Calculated properties

PBEsol predicts that PX-phase lead titanate (-3.6% uniaxial strain along [001], other dimensions held) has a computed Eg (direct) of 2.348 eV.

vdW-DF-cx gives triclinic C₈H₁₂O₄ (space group No. 2) (remark: doubtful) a conduction-band effective mass of 5.71 m_e.

optB88-vdW gives orthorhombic C₂H₆O₂S (space group No. 63) a directionally averaged hole effective mass (harmonic mean) of 2.193 m_e.

rVV10 gives rhombohedral Fe-Co compound Fe₆Co (space group No. 166) (at 3 GPa) a density of states within about 0.2 eV of the Fermi energy of 0.871 states/eV per atom, a spin polarisation near the Fermi level of 37.08 %, a largest local spin magnetic moment μ_spin of 2.505 μ_B, a MAE (positive for easy axis) of 0.003 meV atom⁻¹, a magnetocrystalline anisotropy constant K (K > 0 for an easy axis) of 0.044 MJ/m³ and an atomic orbital magnetic moment (most magnetic element) of 0.048 μ_B.

When unstrained Cu2ZnGeS4 (I-4) is measured, the refractive index is 2.65 (at 886 nm, variable-angle spectroscopic ellipsometry). HSE06 predicts that stannite Cu2ZnGeS4 (space group I-42m) (+2% uniaxial strain along [001]) has a strong-absorption onset (α = 10 μm⁻¹) of 3.075 eV, a reflectance (589 nm) of 20.77 %, a refractive index at a wavelength of 589 nm of 2.672, a 589 nm extinction coefficient of 0.067, a refractive index at a wavelength of 193 nm of 2.531 and a 193 nm extinction coefficient of 1.301.

SevenNet-l3i5 (machine-learned potential) gives Eu2H3F (space group P-3m1) a formation energy from the elements of -1.28 eV per atom.

SevenNet-l3i5+D3(BJ) (machine-learned potential) predicts that Mg2SiTe4 (space group I-42m) has a wavenumber of the lowest-lying optical phonon at the Brillouin zone centre (negative if imaginary) of 56.58 1/cm.

PBEsol+D3(BJ) predicts that tetragonal Mg₂SeS (space group No. 115) (-2% uniaxial strain along [100]) has an E_strained − E_unstrained of 1.449 meV atom⁻¹ and a uniaxial stress σ (positive in tension) of -0.942 GPa.

PET-OMat-S (machine-learned potential) gives triclinic magnesium manganese nitride Mg₂MnN₃ (space group No. 2) (remark: without LO-TO splitting) a highest optical phonon frequency at Γ of 867 1/cm.

PET-OMat-S (machine-learned potential) gives orthorhombic Cu₂HgSnSeTe₃ (space group No. 40) a B0 of 45 GPa.

PET-OMat-S (machine-learned potential) predicts that hexagonal Ru-Ir compound Ru₉Ir (space group No. 187) has a formation energy from the elements of -0.01 eV per atom.

MACE-MPA-0 (machine-learned potential) gives rhombohedral Cd₃HgSTe₃ (space group No. 160) a wavenumber of the lowest-lying optical phonon at the Brillouin zone centre (negative if imaginary) of -72.05 1/cm.

PBEsol predicts that trigonal In₂AlPAs₂ (space group No. 156) (at 3 GPa) has a conduction-band effective mass of 0.06 m_e.

r2SCAN predicts that Y3Pd2Al (space group P4/mmm) has a density of states within about 0.2 eV of the Fermi energy of 0.570 states/eV per atom.

HSE06 predicts that monoclinic Ge₂H₁₂B₂N₂ (space group No. 14) has a computed bandgap energy of 5.10 eV.

HSE06 predicts that tetragonal zinc indium lead arsenide ZnIn₂PbAs₄ (space group No. 121) has a computed bandgap energy of 0.00 eV.

PBEsol gives orthorhombic Zr-Ti-Zn compound Zr₂Ti₂Zn (space group No. 65) a wavenumber of the lowest-lying optical phonon at the Brillouin zone centre (negative if imaginary) of 83.26 1/cm.

HSE06 predicts that orthorhombic Ni-Ag compound NiAg (space group No. 51) (spins alternating (010) planes) (remark: doubtful: it includes the strain energy of another functional's geometry) has a relative energy E_rel (FM-initialized state taken as zero) of 10.72 meV per Ni atom.

PBEsol predicts that hexagonal titanium cobalt germanide TiCoGe (space group No. 189) (-0.8% uniaxial strain along [0001]) has a mean transverse normal strain of 0.310 %.

optB88-vdW predicts that tetragonal La-Au-Zn-Pb compound LaAu₂ZnPb (space group No. 129) has a density of states within about 0.2 eV of the Fermi energy of 0.304 states/eV per atom.

MS1 predicts that trigonal Ca-Y-Zn-Ga compound CaYZn₂Ga₂ (space group No. 164) (remark: doubtful: it includes the strain energy of another functional's geometry) has a formation energy from the elements of -0.54 eV per atom.

PBEsol+DMFT gives orthorhombic Fe-Cu compound Fe₃Cu (space group No. 25) a maximum long-time d-shell magnetic moment in the paramagnetic phase of 1.644 μ_B, a largest instantaneous d-shell moment m_inst of 2.319 μ_B and a quasiparticle mass renormalisation of 3.857.

LAK gives tetragonal Ca-Au-Bi compound CaAuBi (space group No. 129) a density of states within about 0.2 eV of the Fermi energy of 0.214 states/eV per atom.

EV93 predicts that tetragonal RbCdCl₂Br (space group No. 123) (+2% uniaxial strain along [001]) has a computed Eg (direct) of 2.512 eV.

PET-OMat-S (machine-learned potential) predicts that BaSrPt2Zn3 (space group Cm) has a wavenumber of the lowest-lying optical phonon at the Brillouin zone centre (negative if imaginary) of 50.88 1/cm.

r2SCAN gives monoclinic scandium aluminum niobium oxide Sc₂AlNbO₇ (space group No. 8) a mean atomic volume of 13.1 Å^3/atom.

HSE06 predicts that tetragonal MgC₂ (magnesium acetylide) (space group No. 136) (+1.6% biaxial strain in the (001) plane, other dimensions held) has an average nearest-neighbor distance of 1.564 Å, a shortest center-to-vertex distance in the Mg coordination polyhedron of 2.196 Å and a maximum distance from Mg to its first-shell neighbors of 2.196 Å.

LDA gives monoclinic iron nickel selenide FeNi₂Se₄ (space group No. 12) (spins parallel) a net magnetic moment μ of 0.06 Bohr magnetons per atom.

r2SCAN predicts that rhombohedral Mg-La-Pd compound MgLaPd₂ (space group No. 166) has a reflectance (589 nm) of 50.29 %, a refractive index at a wavelength of 589 nm of 2.012, a 589 nm extinction coefficient of 2.668, a refractive index at a wavelength of 193 nm of 0.996 and a 193 nm extinction coefficient of 1.734.

r2SCAN+D3(BJ) predicts that triclinic C₁₂H₂₄P₂Te₂ (space group No. 2) has an average nearest-neighbor distance of 1.189 Å, a cell parameter a of 5.555 Å, a lattice parameter b of 5.578 Å, a c of 13.24 Å and an average first-shell bond length around the P site of 1.405 Å.

PET-OMat-S (machine-learned potential) predicts that hexagonal Fe-Co-Ni compound FeCo₄Ni (space group No. 191) has a formation energy from the elements of 0.07 eV per atom.

PBEsol predicts that Pb2ZrO2Se2 (space group I4/mmm) (+3% uniaxial strain along [110]) has a directionally averaged hole effective mass (harmonic mean) of 0.270 m_e, an E_strained − E_unstrained of 11.02 meV atom⁻¹ and a uniaxial stress σ (positive in tension) of 5.761 GPa.